Calculated properties

1. U3FePt2Ga3 in #174: SOGGA (remark: doubtful) energy of formation -0.4 eV/atom
2. Nb2MoSe6 in C2/m, sheet, 1 layer: DFT-r2SCAN density of states within about 0.2 eV of the Fermi level 0.319 states/eV per atom
3. GaAlAsSb in Cm, Mg substituting for Ga (site 1 of 3), 1 in 9: DFT-HSE06 computed gap between filled and empty levels 0.000 eV
4. ZnPb3Si2 in Pn-3m: WC (remark: doubtful) density of states within about 0.4 eV of the Fermi level 0.508 states/eV per atom
5. CaRhSb2 (100) surface in #129, 6.5 Å thick: DFT-r2SCAN mean distance to the nearest neighbour 2.840 Å, distance between the film's outermost nuclei 4.816 Å, shortest distance between two atoms 2.521 Å
6. GaBAsSb in #25, neutral Ga(Sb) defect, cell size N_atoms = 32: optB88-vdW density of states within about 0.4 eV of the Fermi level 0.102 states/eV per atom
7. Pb2SSe (110) surface in #141, 4.2 Å thick: DFT-HSE06 ionization energy 5.2 eV
8. SrAu6Si in R-3m, (10-10) surface, 9.7 Å film: DFT-r2SCAN (remark: doubtful) density of states within about 0.2 eV of the Fermi level 0.327 states/eV per atom
9. HgSnAs2 in #122, neutral He(i) defect, relative to the pure elements, supercell of 32 atoms: DFT-HSE06 (remark: doubtful: it includes the strain energy of another functional's geometry) defect formation energy 0.6 eV
10. Ba4Au3Al in #25, neutral Al(Au) defect (site 1 of 3), cell size N_atoms = 32: DFT-HSE06 density of states within about 0.4 eV of the Fermi level 0.664 states/eV per atom
11. SrSn2Ge2, (11-20) film, about 10 Å thick (on the ordered crystal's own axes): DFT (LDA) work function 4.0 eV
12. calcium squarate (110) surface in #141, 9.7 Å thick: HISS ionization energy 8.5 eV
13. BaLaAu4 (100) surface in #119, 8.4 Å thick: MS1 (remark: doubtful: it includes the strain energy of another functional's geometry) surface energy 0.7 J/m2
14. rock salt scandium monoselenide in #225, Re(Sc) defect, dopant: Re, 25%: DFT-r2SCAN lattice constant a 5.435 Å, mean distance from the doped site to its 6 nearest neighbours 2.675 Å, change in volume per atom -1.352 %
15. Nb3Au in #223, Sc(Nb) defect, 1 out of 24: r2SCAN+D3(BJ)-ATM density of states within about 0.4 eV of the Fermi level 1.071 states/eV per atom
16. KNaHg2Br6 (11-20) surface in #148, 3.6 Å thick: DFT-HSE06 surface energy 0.0 J/m2
17. MgV4AlC2 (11-20) surface in #187, 5.8 Å thick: DFT-r2SCAN surface energy 2.7 J/m2
18. In2Al3P5 (100) surface in #5, 4.4 Å thick: DFT-PBEsol ionization energy 4.8 eV
19. RhPdNiAl (110) surface in #216, 6.3 Å thick: DFT-PBEsol density of states within about 0.2 eV of the Fermi level 1.044 states/eV per atom, spin polarisation near the Fermi level -56.94 %, largest spin moment on one atom 0.722 μB
20. CaPb2O2Cl2 in C2/m, sheet, 1 layer: DFT-HSE06 (remark: doubtful: it includes the strain energy of another functional's geometry) energy of formation -1.8 eV/atom
21. RuAl2 in #70, Mn(Ru) defect, 1 out of 16: AM05 (remark: doubtful: it includes the strain energy of another functional's geometry) substitution energy 1.6 eV
22. HfZrAg in P4/nmm, neutral O interstitial, 24-atom cell: WC density of states within about 0.4 eV of the Fermi level 0.800 states/eV per atom
23. MoIr3 (0001) surface in #194, 6.6 Å thick: DFT-r2SCAN mean distance to the nearest neighbour 2.643 Å, distance between the film's outermost nuclei 4.288 Å, shortest distance between two atoms 2.633 Å
24. Sc3Se in #82: DFT-r2SCAN volume 21 Å³/atom
25. ScSbSe3, Ge substituting for Sb in a sheet, 1 in 4: DFT-PBEsol substitution energy 0.3 eV
26. HfFePdAl in #119, neutral Pd(Hf) defect, relative to the pure elements, supercell of 32 atoms: DFT-r2SCAN defect formation energy 0.8 eV
27. Zr4CO in #30, neutral V(O) defect, cell size N_atoms = 24: DFT-PBEsol density of states within about 0.4 eV of the Fermi level 0.798 states/eV per atom
28. CdI2-type silicon(IV) sulfide, Mo(Si) defect, 1 out of 9: DFT-HSE06 (remark: doubtful) computed widest gap near the Fermi level 0.969 eV
29. ScZrCu10 in #47: DFT-HSE06 density of states within about 0.4 eV of the Fermi level 0.488 states/eV per atom
30. TaO2 in P21/c, (001) surface, 10.1 Å film: DFT-HSE06 computed band gap 1.4 eV; vs expt.: TaO2 (P42/mnm): band gap 0.3 eV (film, spectroscopic ellipsometry)
31. HfFe4Ge6 (100) surface in #121, 9.1 Å thick: r2SCAN+rVV10 (remark: doubtful: it includes the strain energy of another functional's geometry) surface energy 1.8 J/m2
32. gallium mononitride in #136: DFT-r2SCAN computed widest gap near the Fermi level 2.341 eV, computed gap between filled and empty levels 2.341 eV; vs expt.: GaN (P63mc): band gap 3.4 eV (bulk)